Task: estimate the DFT-HSE06 result for minium (Pb3O4).
Answer: calculated Eg 2.08 eV
When Pb3O4 (P42/mbc) is measured, the band gap is 2.14 eV (red lead).

Task: estimate the HSE06+D3(BJ) result for laitakarite (Bi4Se3) [R-3m] (-1.2% uniaxial strain along [0001]).
Answer: calculated Eg 0.00 eV

Task: estimate the MS1 result for PbN3Cl [P21/m].
Answer: calculated Eg 3.15 eV

Task: estimate the DFT-HSE06 result for NTe [Cmcm, orthorhombic] (started as Cmcm).
Answer: calculated Eg 0.00 eV

Q: What does PBEsol+DMFT give for Ir4CoAl5 [P4/mmm, tetragonal]?
A: The calculated Eg is 0.00 eV.

Q: What does HSE06+D3(BJ) give for C3H5N3O8 [Cmc21] (-1.5% biaxial strain in the (001) plane, other dimensions held)?
A: The calculated Eg is 5.57 eV.

Task: estimate the DFT-PBEsol result for Na2TlInBr4 [Imma, orthorhombic].
Answer: calculated Eg 2.28 eV

Task: estimate the DFT-HSE06 result for LiO2 [Fm-3m, cubic].
Answer: calculated Eg 0.00 eV

Q: What does HISS give for Nb2RuAl3 [P6_3/mmc, hexagonal]?
A: The calculated Eg is 0.00 eV.

Q: What does DFT-PBEsol give for Ca2CeIn9 [I4/mmm, tetragonal]?
A: The calculated Eg is 0.00 eV.

Q: What does DFT-HSE06 give for TiMoAs2 [Pmc2_1, orthorhombic]?
A: The calculated Eg is 0.00 eV.

Q: What does DFT-PBEsol give for GeO2 [P2_1/c, monoclinic]?
A: The calculated Eg is 3.08 eV.
Experiment gives GeO2 (rutile, P42/mnm) a band gap of 4.68 eV (10 K, optical absorption).

Task: estimate the DFT-PBEsol result for Ba2ScFeO6 [Fm-3m, cubic] (remark: doubtful: the gap is so narrow that the bands may be crossed or inverted).
Answer: calculated Eg 0.13 eV

Task: estimate the HSE12 result for ZrPd2Sb [P6_3/mmc, hexagonal] (on the lattice of ZrNi2Sb).
Answer: calculated Eg 0.00 eV

Task: estimate the r²SCAN+D3(BJ) result for LaFCl2 [P6_3/mmc, hexagonal] (-1.6% biaxial strain in the (0001) plane) (remark: doubtful: two programs disagree under rev-vdW-DF2).
Answer: calculated Eg 4.91 eV

Task: estimate the DFT-HSE06 result for Hg3Zn2S5 [I-4m2, tetragonal] (+1% uniaxial strain along [001]).
Answer: calculated Eg 1.26 eV

Q: What does r²SCAN+SOC give for Ti2Nb4Mo8AlAg [C2/m, monoclinic] (+1.6% uniaxial strain along [100])?
A: The calculated Eg is 0.00 eV.

Q: What does DFT (LDA) give for NaCuHgSiS4 [I-4, tetragonal] (on the lattice of CuAgHgSiS4)?
A: The calculated Eg is 0.88 eV.

Q: What does DFT-HSE06 give for AgTlCoCl4 [I-4, tetragonal] (spins 120° spiral)?
A: The calculated Eg is 3.83 eV.

Task: estimate the HSE06+D3(BJ) result for Mg4S2SeTe [P3m1, trigonal].
Answer: calculated Eg 2.30 eV

Q: What does HSE06+D3(BJ) give for C14H12Ag2F6N4S4 [P-1, triclinic] (remark: doubtful: the cell isn't fully relaxed)?
A: The calculated Eg is 2.62 eV.

Task: estimate the PBE0 result for LaAlTa2O8 [P2, monoclinic].
Answer: calculated Eg 5.96 eV

Q: What does r²SCAN0 give for GeZrO3 [R3m, rhombohedral]?
A: The calculated Eg is 5.65 eV.

Q: What does PBEsol0 give for InGaMgO4 [R3m, rhombohedral] (-0.8% biaxial strain in the (0001) plane)?
A: The calculated Eg is 4.40 eV.

Q: What does r²SCAN-L give for CoAl2SO8 [Cmmm] (+1.6% biaxial strain in the (001) plane)?
A: The calculated Eg is 0.00 eV.

Task: estimate the v2-sregTM result for LaCeNi2Bi2 [P-4m2].
Answer: calculated Eg 0.00 eV

Q: What does DFT-HSE06 give for Mg2MnN3 [P-1, triclinic] (remark: doubtful: the step to a band edge, which was taken from another method's bands, may not hold here)?
A: The calculated Eg is 2.04 eV.

Task: estimate the TASK result for Zr3Pd2NiAl3 [P-62m, hexagonal] (-1% uniaxial strain along [11-20]).
Answer: calculated Eg 0.00 eV

Q: What does rVV10 give for Ba2Ge2AsP3 [C2, monoclinic]?
A: The calculated Eg is 0.39 eV.

Task: estimate the HSE12s result for CoNiAlSi2 [P2/c].
Answer: calculated Eg 0.00 eV

Task: estimate the HISS result for LiCuAg3Zn4 [Imm2, orthorhombic] (+1.5% biaxial strain in the (010) plane).
Answer: calculated Eg 0.00 eV

Q: What does rev-vdW-DF2 give for CrMoP2 [P-6m2, hexagonal] (P-6m2 order with 12% unlike pairs)?
A: The calculated Eg is 0.00 eV.